{"formula": "beta-silicon nitride", "xc": "PBE0@PBE", "calculated VBM–CBM gap [eV]": 6.49, "experiment": "Si3N4 (amorphous): band gap 5.0 eV (approximate value)"}
{"formula": "orthorhombic ordered Al0.5In0.25Ga0.25Se", "sg": "#23", "xc": "r²SCAN", "calculated VBM–CBM gap [eV]": 0.00}
{"formula": "tetragonal lanthanum dialuminide", "sg": "#141", "xc": "PBE", "calculated VBM–CBM gap [eV]": 0.00, "experiment": "LaAl2 (Fd-3m): band gap 0 eV (a metal, no gap)"}
{"formula": "tetragonal InAl2AsSb2 (1 0 0)", "sg": "#119", "case": "8.6 Å film", "xc": "HSE06@PBE", "calculated VBM–CBM gap [eV]": 1.18}
{"formula": "monoclinic YLuO3", "sg": "#12", "xc": "PBE0@PBE", "calculated VBM–CBM gap [eV]": 6.66}
{"formula": "monoclinic HfSnGe3SiN8", "sg": "#6", "xc": "HSE06", "calculated VBM–CBM gap [eV]": 2.70}
{"formula": "rhombohedral PbSi9 (11-20)", "sg": "#160", "case": "5.9 Å film", "xc": "LDA", "remark": "doubtful: the gap is so narrow that the bands may be crossed or inverted", "calculated VBM–CBM gap [eV]": 0.13}
{"formula": "orthorhombic Sr2PdAu3Ge4", "sg": "#21", "xc": "vdW-DF-cx", "calculated VBM–CBM gap [eV]": 0.00}
{"formula": "orthorhombic VCoCu (0 1 0)", "sg": "#44", "case": "14.0 Å film", "xc": "PBE", "calculated VBM–CBM gap [eV]": 0.00}
{"formula": "GaBAl2As2Sb2", "sg": "Cm", "case": "(010) surface, 4.0 Å film", "xc": "PBEsol", "calculated VBM–CBM gap [eV]": 1.34}
{"formula": "zircon-type hafnium orthosilicate", "xc": "HSEsol", "calculated VBM–CBM gap [eV]": 7.18, "experiment": "HfSiO4 (amorphous): band gap 6.0 eV"}
{"formula": "alpha-quartz germania (0001)", "case": "5.6 Å film", "xc": "LDA", "calculated VBM–CBM gap [eV]": 2.08, "experiment": "bulk GeO2 (hexagonal, quartz type, P3121): band gap 6.6 eV"}
{"formula": "LaMnFeGe2", "sg": "I-4m2", "xc": "PBE", "calculated VBM–CBM gap [eV]": 0.00}
{"formula": "BiSbSeTe2", "sg": "R3m", "case": "sheet, 2 layers", "xc": "HSE06@PBE", "calculated VBM–CBM gap [eV]": 0.67}
{"formula": "orthorhombic FeCoB2 (1 0 0)", "sg": "#31", "case": "7.5 Å film", "xc": "WC", "calculated VBM–CBM gap [eV]": 0.00}
{"formula": "CuPt-ordered GaP0.5As0.5 (11-20)", "case": "8.0 Å film", "xc": "LDA", "calculated VBM–CBM gap [eV]": 0.94, "experiment": "bulk GaP0.5As0.5 (alloy, F-43m): band gap 2.0 eV (300 K)"}
{"formula": "orthorhombic Hg2ZnTe3", "sg": "#44", "xc": "PBE", "calculated VBM–CBM gap [eV]": 0.00}
{"formula": "monoclinic BaCdOSe", "sg": "#6", "xc": "PW91", "calculated VBM–CBM gap [eV]": 0.45}
{"formula": "TiNbO4", "case": "(100) film, about 10 Å thick ({110} on the underlying tetragonal axes)", "xc": "LDA", "calculated VBM–CBM gap [eV]": 0.00}
{"formula": "tetragonal ordered Hf0.5Ti0.5O2", "sg": "#119", "xc": "PBE+U", "calculated VBM–CBM gap [eV]": 2.47, "experiment": "Hf0.5Ti0.5O2 (orthorhombic, Pbcn): optical gap 3.42 eV (film, as deposited, indirect allowed transition, XPS Hf:Ti 0.48:0.52, optical absorption)"}
{"formula": "monoclinic SO6I2", "sg": "#15", "case": "free-standing 2D crystal, 1 layer", "xc": "PBEsol", "calculated VBM–CBM gap [eV]": 2.10}
{"formula": "monoclinic Zr5CN4 (1 0 0)", "sg": "#12", "case": "4.7 Å film", "xc": "PBEsol", "calculated VBM–CBM gap [eV]": 0.00}
{"formula": "rock-salt cesium hydride", "sg": "#225", "xc": "PBEsol", "calculated VBM–CBM gap [eV]": 2.05, "experiment": "band gap 4.4 eV (at zero pressure)"}
{"formula": "trigonal B2PSb (11-20)", "sg": "#156", "case": "3.5 Å film", "xc": "HSE03", "calculated VBM–CBM gap [eV]": 1.31}
{"formula": "GaAlO3", "sg": "R3m", "case": "sheet, 1 layer", "xc": "PBE+D3", "calculated VBM–CBM gap [eV]": 1.53, "experiment": "GaAlO3 (alloy, R-3c): band gap 6.45 eV (film, XPS energy-loss onset)"}
{"formula": "orthorhombic ordered In0.5Ga0.5P (1 0 0)", "sg": "#31", "case": "8.0 Å film", "xc": "PBE+D3(BJ)", "calculated VBM–CBM gap [eV]": 1.36, "experiment": "bulk In0.5Ga0.5P (alloy, F-43m): band gap 1.9 eV (298 K, direct, random alloy (disordered Ga/In))"}
{"formula": "tetragonal ordered Ge0.5Si0.5O2", "sg": "#113", "xc": "HSE06@PBE", "calculated VBM–CBM gap [eV]": 4.72}
{"formula": "monoclinic Hg3Zn3Te4Se2", "sg": "#8", "xc": "PBE0", "calculated VBM–CBM gap [eV]": 1.41}
{"formula": "monoclinic GeSi2N4 (1 0 0)", "sg": "#11", "case": "13.5 Å film", "xc": "HSE06@PBE", "calculated VBM–CBM gap [eV]": 2.68}
{"formula": "CsI", "case": "(001) film, about 8 Å thick", "xc": "PBE", "calculated VBM–CBM gap [eV]": 3.98}
{"formula": "alpha-rubidium tetrafluoroaluminate (1 0 0)", "sg": "#127", "case": "10.4 Å film", "xc": "HSE06", "calculated VBM–CBM gap [eV]": 7.95}
{"formula": "tetragonal Nb4N3 (1 0 0)", "case": "4.4 Å film", "xc": "PBEsol", "calculated VBM–CBM gap [eV]": 0.00, "experiment": "bulk NbN0.75 (alloy): band gap 0 eV (metallic, no gap)"}